First-principles data

formula; space group; system; theory; remark; result; observed
3R-MoS2; R3m; -; rev-vdW-DF2; -; formation enthalpy -1.06 eV/atom; MoS2 (P63/mmc): formation enthalpy = -275.4 kJ/mol (298 K)
TiZr2HfO8; #115; 8 GPa; r²SCAN; -; calculated band gap 2.74 eV; -
SnLa2N2S2; #187; -; r²SCAN; -; V/N 20.5 Å3/atom; -
LiAlO2; R-3m; -; GGA-PBE; -; CBM effective mass 0.46 mₑ; -
BiCu; P63/mmc; -; MACE-MPA-0 (machine-learned potential); -; V/N 21.7 Å3/atom; -
SnSi3O8; #143; 1.5 GPa; WC; -; hole conductivity effective mass (directional harmonic mean) 2.190 mₑ; -
InBAs2; #160; -; r²SCAN+D3(BJ); -; density of states N(E) averaged over approximately EF ± 0.2 eV 0.051 states/eV per atom; -
MoWN2; #164; applied [1-100]–[0001] shear of +2.25%; GGA-PBEsol; -; "density of states N(E) averaged over approximately EF ± 0.2 eV 0.432 states/eV per atom; ⟨vF⟩ 7.425 10⁵ m/s; energy relative to the unstrained structure 4.670 meV atom⁻¹; stress in shear 6.740 GPa"; -
SiPH6F; -; isolated sheet; LDA; -; CBM effective mass 0.48 mₑ; -
GaZn; P-6m2; -; GGA-PBEsol; without LO-TO splitting; maximum zone-center phonon frequency (no LO-TO splitting) 135 cm⁻¹; -
NbZr4O10; #71; -; GGA-PBEsol; -; density of states N(E) averaged over approximately EF ± 0.4 eV 0.317 states/eV per atom; -
InBN2; P3m1; -; GGA-PBEsol; -; hole conductivity effective mass (directional harmonic mean) 0.375 mₑ; -
GaInAs2; #166; -; LDA; without LO-TO splitting; maximum zone-center phonon frequency (no LO-TO splitting) 151 cm⁻¹; -
ZnCd3S3Se; #44; -; GGA-PBEsol; -; V/N 24.0 Å3/atom; -
ZnHgSeTe; #156; -; GGA-PBE; -; V/N 30.0 Å3/atom; -
Ti3NbSi4; #47; -; LDA; -; density of states N(E) averaged over approximately EF ± 0.2 eV 0.621 states/eV per atom; -
zinc-blende GaAs; F-43m; -0.8% uniaxial strain along [110]; GGA-PBE; -; lowest zone-center optical phonon frequency (negative if imaginary) 250.4 cm⁻¹; -
SrRuO3 (SRO); #140; +3.6% strain along [100], no Poisson relaxation; GGA-PBEsol; -; magnetic moment per atom 0.33 μB/atom; unstrained SrRuO3 (perovskite): saturation moment per atom = 0.32 μB (approximate, ground state)
Ge4S7Se; #160; -; PET-OMAD-S (machine-learned potential); -; bulk modulus B0 56 GPa; -
InGa3O6; R3; -2.25% uniaxial strain along [0001]; GGA-PBEsol; -; "hole conductivity effective mass (directional harmonic mean) 1.701 mₑ; energy relative to the unstrained structure 4.098 meV atom⁻¹; σ_uniaxial (tensile > 0) -5.277 GPa"; -
TiSnN2; #166; -; LDA; -; V/N 11.8 Å3/atom; -
WZr2Ge6; #21; applied [100]–[010] shear of +1.5%; GGA-PBE; -; "density of states N(E) averaged over approximately EF ± 0.2 eV 0.295 states/eV per atom; energy relative to the unstrained structure 1.087 meV atom⁻¹; stress in shear 1.367 GPa"; -
ZnMgSiO4; #24; -; GGA-PBE; -; calculated lowest direct band-gap energy E_dir 3.664 eV; -
W2Nb; #69; -; GGA-PBE; -; "density of states N(E) averaged over approximately EF ± 0.2 eV 0.457 states/eV per atom; ⟨vF⟩ 7.869 10⁵ m/s"; -
NbTi3O8; C2/m; -2.4% biaxial strain in the (001) plane; GGA-PBE; -; V/N 10.8 Å3/atom; -
Co2SiGe; #26; +0.8% uniaxial deformation along [100]; GGA-PBE; -; V/N 12.5 Å3/atom; -
Ga4InAlP4As2; #8; biaxial ε∥ = -1%, (100) plane; PBE+D4; doubtful; CBM effective mass 0.11 mₑ; -
PbSi2C2Sn; #44; -; GGA-PBEsol; -; formation enthalpy 0.29 eV/atom; -
Ti3HfSi8; #44; applied [001]–[010] shear of +4.5%; GGA-PBEsol; -; density of states N(E) averaged over approximately EF ± 0.4 eV 0.298 states/eV per atom; -
4H-silicon carbide; #186; -2% uniaxial deformation along [11-20]; GGA-PBEsol; without LO-TO splitting; maximum zone-center phonon frequency (no LO-TO splitting) 917 cm⁻¹; unstrained SiC (3-layer polytype, F-43m): highest zone-centre phonon = 795 cm⁻¹ (Raman)
Bi4Ti3O12 (bismuth titanate); #12; biaxial ε∥ = +1.6%, (001) plane; GGA-PBE; -; "hole conductivity effective mass (directional harmonic mean) 1.770 mₑ; energy relative to the unstrained structure 2.881 meV atom⁻¹; mean in-plane stress (negative in compression) 2.326 GPa"; -
TiHfSr2O6; #38; -; r²SCAN; -; distance from Hf to its farthest first-shell neighbor 2.068 Å; -